Simulation summary

crystal  symmetry  method  remark  result
Y3MgB5  R-3m  r2SCAN  -  density 4.39 g/cm³; energy above competing phases 28 meV/atom; cohesive energy 5.52 eV/atom; states at Fermi level 0.43 per eV per atom
Ca2TiGeO6  C2/m  HSE06  -  calculated least direct gap 4.54 eV; density 4.60 g/cm³; energy above competing phases 40 meV/atom
gersdorffite (NiAsS)  P213  derived from a Pourbaix diagram (r²SCAN, with tabulated energies of ions and oxides)  -  largest driving force per Ni atom to decompose in water at pH 0 from −0.2 to 0.2 V 0.72 eV
TbNbO4  Cmcm  HSE06  4f levels left out  calculated least direct gap 5.95 eV